α-cristobalite O2Si (+1% [001] uniaxial strain) was studied in SevenNet-l3i5 (machine-learned potential), where its atomic volume equals 15.6 Å³/atom. As measured, unstrained O2Si (P41212) has a volume of 14.11 Å³/atom (10 K, diffraction).

AgAlCu (space group R3m, rhombohedral) was studied in PET-OMAD-S (machine-learned potential), where its atomic volume equals 14.5 Å³/atom.

Ru3PtPdNi (space group Pmm2) (+2% biaxial strain in the (001) plane) was studied in GGA-PBE, where its atomic volume equals 14.2 Å³/atom.

Within MACE-MPA-0 (machine-learned potential), Sr2LaTaN4 (space group C2/m) is found to have an atomic volume of 15.8 Å³/atom.

Within r²SCAN, CaO3Sn (space group R3m, rhombohedral) is found to have an atomic volume of 13.1 Å³/atom. As measured, CaO3Sn (Pm-3m) has a volume of 10.97 Å³/atom (diffraction).

Within GGA-PBEsol, CMnNb (space group Pnc2, orthorhombic) is found to have an atomic volume of 11.6 Å³/atom.

B1 CTi was studied in GFN1-xTB (tight binding), where its atomic volume equals 9.8 Å³/atom. Experimentally, it has a volume of 10.13 Å³/atom (diffraction).

Within r²SCAN, CoGa5In5La2 (space group I-4m2, tetragonal) ((100) in-plane biaxial strain of -1%) is found to have an atomic volume of 22.7 Å³/atom.

AlCu2Rh (space group P4/mmm, tetragonal) was studied in SevenNet-l3i5 (machine-learned potential), where its atomic volume equals 13.1 Å³/atom.

Within GGA-PBE, Br2N2Sr2Ti (space group I4/mmm, tetragonal) is found to have an atomic volume of 21.0 Å³/atom.

CCrN2Zr2 (space group P-3m1, trigonal) was studied in GGA-PBE, where its atomic volume equals 11.3 Å³/atom.

Within GGA-PBE, ordered CdS0.75Se0.25 (space group Cm, monoclinic) (at 6 gigapascals) is found to have an atomic volume of 24.6 Å³/atom.